crystal  symmetry  system  functional  remark  result  observed
tetragonal KPd2Si2  I4/mmm, no. 139  wavelength: 633, thickness: 10  PBE, from the optical spectrum  -  Drude plasma frequency 5.33 eV  -
Cd2B5O9At·H2O  P1  -  DFT (r2SCAN)  -  heat of formation -2.0 eV/atom  -
CsCl-type CaHg  Pm-3m, no. 221  -  DFT (r2SCAN)  -  ρ 7.55 g/cm³; E_hull (compound itself excluded from the hull) -74 meV/atom; energy of cohesion 1.88 eV/atom; D(E_F) 0.54 per eV per atom  -
beta-SrCN2  -  -  DFT (PBEsol)  -  ρ 3.14 g/cm³  -
Mg9Se8Br2  R-3m  -  r2SCAN+rVV10  -  ρ 4.15 g/cm³; E_hull (compound itself excluded from the hull) 1 meV/atom; energy of cohesion 3.66 eV/atom  -
tetragonal Rb2TlPo6  P4/mmm, no. 123  -  r2SCAN+rVV10  -  heat of formation -0.4 eV/atom  -
cubic Li3CuCl4  Pm-3m, no. 221  -  DFT (r2SCAN)  -  magnetic moment per atom 0.0 μB/atom  -
ZrAsS  P4/nmm  wavelength: 633, thickness: 10  DFT (PBE)  -  minimum principal-axis plasma energy ħω_p,min 1.16 eV; spectral reflectance at 633 nm 45 %; plasmonic quality factor −ε_1/ε_2 at 633 nm 0.00; lightness L* 72; a* value 1; b* color value (+ yellow, − blue) 1  -
monoclinic CrPSe3  C2/m, no. 12  -  DFT (r2SCAN)  -  ρ 4.42 g/cm³; E_hull (compound itself excluded from the hull) 71 meV/atom; energy of cohesion 3.30 eV/atom  -
trigonal Mg3Al6Pb2C5  P-3m1, no. 164  -  r2SCAN+rVV10  -  average volume per atom 14 Å³ per atom  -
orthorhombic Na3Y(BO3)2  P212121, no. 19  -  DFT (r2SCAN)  -  magnetic moment per atom 0.0 μB/atom  -
rhombohedral Ba2Rh3Pd  R-3m, no. 166  -  r2SCAN+rVV10  -  ρ 9.45 g/cm³; E_hull (compound itself excluded from the hull) 6 meV/atom; energy of cohesion 4.67 eV/atom; D(E_F) 0.59 per eV per atom  -
tetragonal BaAu2Al2  I4/mmm, no. 139  -  DFT (r2SCAN)  -  heat of formation -0.7 eV/atom  -
monoclinic Ge3Se2Br2  Cm, no. 8  -  hybrid DFT (HSE06)  -  theoretical energy gap 1.2 eV  -
B2 NiSi  Pm-3m  -  DFT (r2SCAN)  -  magnetic moment per atom 0.0 μB/atom  -
rhombohedral Sr5Ag6Te2  R-3m, no. 166  -  DFT (PBE)  -  ρ 5.57 g/cm³; E_hull (compound itself excluded from the hull) 29 meV/atom; energy of cohesion 2.88 eV/atom; D(E_F) 0.31 per eV per atom  -
alpha-Zn3P2  -  -  DFT (r2SCAN)  -  average volume per atom 18 Å³ per atom  volume 18.59 Å³/atom (diffraction)
trigonal Ga3AsO6  P-3, no. 147  -  r2SCAN+D4  without LO-TO splitting  maximum zone-center phonon frequency (no LO-TO splitting) 780 cm-1  -
tetragonal LiTlAl2Te4  I422, no. 97  -  DFT (r2SCAN)  -  ion-clamped dielectric constant 8.69  -
YbAuSi  Imm2  -  DFT (r2SCAN)  -  magnetic moment per atom 0.0 μB/atom  -
orthorhombic LiBaCaAu  Pmmn, no. 59  -  DFT (PBE)  -  ρ 4.76 g/cm³; E_hull (compound itself excluded from the hull) 19 meV/atom; energy of cohesion 2.54 eV/atom; D(E_F) 0.59 per eV per atom  -
tetragonal ordered Sr0.5Ca0.5PdH2  P4/mmm, no. 123  -  PBEsol, harmonic  -  lowest zone-centre optic phonon wavenumber calculated with PBEsol (negative when imaginary) 87 cm-1; PBEsol maximum zone-center phonon frequency without the nonanalytic term 1114 cm-1; min ω_ph(q) over cell-doubling q (PBEsol, < 0 if imaginary) 52 cm-1; largest imaginary phonon frequency from PBEsol (shown as negative, 0 if none) 0 cm-1; highest phonon frequency calculated with PBEsol 1114 cm-1; PBEsol mean phonon frequency ⟨ω⟩ 478 cm-1  -
monoclinic ZnPO3I  P21, no. 4  -  hybrid DFT (HSE06)  -  theoretical energy gap 4.5 eV  -
tetragonal BaFe2As2  I4/mmm, no. 139  -  DFT (r2SCAN)  -  ρ 6.15 g/cm³; E_hull (compound itself excluded from the hull) -90 meV/atom; energy of cohesion 4.11 eV/atom; D(E_F) 0.09 per eV per atom  -